Calculated properties

BiCl (C2/m)
functional: r2SCAN+D3(BJ)
density: 6.462 g/cm³
mean distance to the nearest neighbour: 2.831 Å
lattice constant a: 12.79 Å
lattice constant b: 4.167 Å
lattice constant c: 9.995 Å
β of the conventional cell: 109.4 °

calcite-type ScBO3
functional: PBE
lattice constant a: 4.801 Å
lattice constant c: 15.47 Å
density: 3.347 g/cm³
mean distance to the nearest neighbour: 1.540 Å
shortest distance from O to its first shell of neighbours: 1.388 Å
longest distance from O to its first shell of neighbours: 1.388 Å
experimental value: a = 4.759, c = 15.321 Å, density = 3.45 g/cm³ (calcite type)

GePbCSn (P3m1), at 4 GPa
functional: rev-vdW-DF2
computed band gap: 0.00 eV

CuPt-type In0.5Ga0.5As
functional: PBEsol
volume: 25.5 Å³/atom

Ru5Mo (P-3m1)
functional: WC
density of states within about 0.4 eV of the Fermi level: 0.902 states/eV per atom

BaCo2F8 (I4/mmm)
functional: PBE+U
magnetic moment: 0.00 μB/atom

CaNi5 (P6/mmm)
functional: PBE
density: 6.662 g/cm³
mean distance to the nearest neighbour: 2.501 Å
lattice constant a: 4.937 Å
lattice constant c: 3.938 Å
mean distance from the Ni site to its first shell of neighbours: 2.443 Å
experimental value: density = 6.61 g/cm³ (CaCu5 type, calculated from lattice parameters), a = 4.95, c = 3.936 Å (CaCu5 type)

TiZr3O8 (Pmm2)
functional: r2SCAN+D3(BJ)
computed smallest direct gap: 3.116 eV

ordered Ga0.75Al0.25N (Cmmm), on the lattice of Sc3AlN4
functional: PET-MAD-S 1.6 (machine-learned potential)
remark: without LO-TO splitting
highest zone-center phonon: 571 cm-1

BaSrMoWO8 (I-4)
functional: PBE
computed band gap: 4.07 eV

SnGe5Se2Te4 (Cm)
functional: PBE
computed smallest direct gap: 0.622 eV

cubic ZrN, +2% biaxial strain in the (001) plane
functional: r2SCAN
density of states within about 0.2 eV of the Fermi level: 0.335 states/eV per atom
mean Fermi velocity: 10.02 10⁵ m/s
energy relative to the unstrained cell: 17.19 meV/atom
mean in-plane stress, positive in tension: 11.01 GPa

ordered NbAs0.5P0.5 (Imm2), +1.6% biaxial strain in the (001) plane
functional: TPSS
computed band gap: 0.00 eV

ZrSiC2 (Cm)
functional: PET-MAD-S 1.6 (machine-learned potential)
formation energy: -0.30 eV/atom

Mg2PCl (R3m)
functional: PBE
lowest optical phonon at the zone centre (negative if imaginary): 68.79 cm⁻¹

B1 AgBr, -0.5% biaxial strain in the (111) plane
functional: GFN1-xTB (tight binding)
energy relative to the unstrained cell: 0.109 meV/atom
mean in-plane stress, positive in tension: -0.135 GPa

cubic BAs (F-43m)
functional: r2SCAN
electron effective mass: 0.29 m_e

ZnO, -1.2% uniaxial strain along [0001]
functional: PBE
energy relative to the unstrained cell: 0.814 meV/atom
uniaxial stress, positive in tension: -1.613 GPa

simple cubic Sn, at 8 GPa
functional: SCAN
density of states within about 0.2 eV of the Fermi level: 0.477 states/eV per atom
mean Fermi velocity: 14.41 10⁵ m/s

Co2Ni2Cu (R3m), +1.5% biaxial strain in the (0001) plane
functional: LDA
computed band gap: 0.00 eV

AgInSTe (I2_12_12_1)
functional: rev-vdW-DF2
formation energy: -0.32 eV/atom

BaSrTi2O6 (Cm)
functional: AM05
formation energy: -3.30 eV/atom

rutile SnO2, -1% biaxial strain in the (001) plane
functional: rigid-ion Morse (force field)
energy relative to the unstrained cell: 3.112 meV/atom
mean in-plane stress, positive in tension: -4.221 GPa

MgBiVO5 (P2_1/c), +2.4% biaxial strain in the (001) plane
functional: LDA
computed smallest direct gap: 3.045 eV

Zr2SiGe (Pmmm)
functional: PBEsol
remark: without LO-TO splitting
highest zone-center phonon: 328 cm-1

ZnS (P3m1), -3% biaxial strain in the (0001) plane
functional: PBEsol
volume: 18.5 Å³/atom
experimental value: unstrained ZnS (10-layer polytype, P63mc): volume = 19.76 Å³/atom (diffraction)

rutile-type ZnF2
functional: r2SCAN
lowest optical phonon at the zone centre (negative if imaginary): 57.88 cm⁻¹
mean electronic relative permittivity: 2.417
long-wavelength refractive index (mean over directions): 1.555
birefringence (extraordinary less ordinary index): 0.032
experimental value: refractive index = 1.497 (rutile, single crystal)

WMoSe2Te2 (P3m1), -0.8% uniaxial strain along [1-100]
functional: PBE+D3(BJ)
computed band gap: 0.43 eV

beta-P4S5, +1.5% uniaxial strain along [001]
functional: GLLB-SC
remark: doubtful
hole mass (harmonic mean over directions): 1.555 m_e

rhombohedral Sb (R-3m), +2.4% biaxial strain in the (0001) plane, other dimensions held
functional: PBEsol
lowest optical phonon at the zone centre (negative if imaginary): 82.48 cm⁻¹

InGa4PSb4 (R3m), +3% biaxial strain in the (10-10) plane
functional: PET-OMat-S (machine-learned potential)
energy relative to the unstrained cell: 13.95 meV/atom
mean in-plane stress, positive in tension: 2.435 GPa

YAlN2 (P-4m2)
functional: MACE-MPA-0+D3(BJ) (machine-learned potential)
volume: 13.9 Å³/atom